Computed values

| compound | symmetry | system | expt. | theory | remark | calculated band gap [eV] |
|---|---|---|---|---|---|---|
| monoclinic HfGeSi4N8 | Pm | - | - | HSE03 | - | 3.9 |
| B2 MgY | - | relaxed from Pmma | - | r2SCAN | - | 0.0 |
| hexagonal Ag3Sn | P-6m2 | pressure: 5 GPa | Ag3Sn (Pmmn) at ambient pressure: band gap = 0 eV (a metal, no gap) | LDA | - | 0.0 |
| monoclinic In4GaAlP6 | Cm | -3% [100] uniaxial strain | - | PBE | doubtful: the cell isn't fully relaxed | 0.9 |
| hexagonal WMoTe4 | P-6m2 | pressure: 1.5 GPa | - | HSE06@PBE | - | 1.0 |
| tetragonal Mg2Ni | I4/mcm | - | - | TPSS | - | 0.0 |
| MoSeS | P-3m1 | -1.5% uniaxial strain along [11-20] | MoSeS (P3m1): band gap = 1.96 eV (film, 1 layer, 13 K, scanning tunnelling spectroscopy) | rev-vdW-DF2 | - | 0.8 |
| Bi4S3Se3 | - | sheet | - | PW91 | - | 0.9 |
| 211 MAX phase vanadium aluminium carbide | - | (0001) biaxial strain, ε = +1% | unstrained V2AlC (MAX phase, P63/mmc): band gap = 0 eV (a metal, no gap) | PBE | - | 0.0 |
| SnSi7 | Amm2 | - | - | PBE0 | - | 1.5 |
| tetragonal RbFeBr4 | P4/mmm | - | - | r2SCAN+rVV10 | - | 0.9 |
| trigonal B2AlP2As | P3m1 | +1.2% [0001] uniaxial strain | - | GW (G0W0 from PBE) | - | 1.2 |
| Ag4Pd | Ccce | on the lattice of Ag4In | - | PBEsol | - | 0.0 |
| orthorhombic InAlPSb | Pmm2 | - | - | HSE06@PBE | - | 0.9 |
| Al3SbAs2 | P3m1 | - | - | LDA | - | 0.8 |
| AlN | Fm-3m | - | AlN (wurtzite, P63mc): band gap = 6.2 eV (300 K, direct) | HSE06 | - | 5.7 |
| AlBN2 | P3m1 | -3% uniaxial strain along [11-20], other dimensions held | - | HSEsol | - | 5.1 |
| NbReS4 | - | two-dimensional (2D) nanosheet | - | LDA | - | 1.4 |
| NbSn2 | Fddd | -2.4% uniaxial strain along [001] | unstrained NbSn2 (Fddd): band gap = 0 eV (a metal, no gap) | PBEsol | - | 0.0 |
| rhombohedral TiCuRu2 | R3m | - | - | PBEsol | - | 0.0 |
| anatase-type tin(IV) oxide | I41/amd | biaxially strained by +2.4% in the (001) plane, cell otherwise fixed | unstrained SnO2 (P42/mnm): band gap = 3.5 eV (approximate) | HSE06@PBE | - | 2.8 |
| HgGeSe2 | - | two-dimensional (2D) nanosheet | - | HSE06 | doubtful: the step to a band edge, which was taken from another method's bands, may not hold here | 0.5 |
| orthorhombic Cd8SSeTe6 | Pmm2 | - | - | HSE06@PBE | - | 1.1 |
| hexagonal W2MoC3 | P-6m2 | - | - | MS2 | - | 0.0 |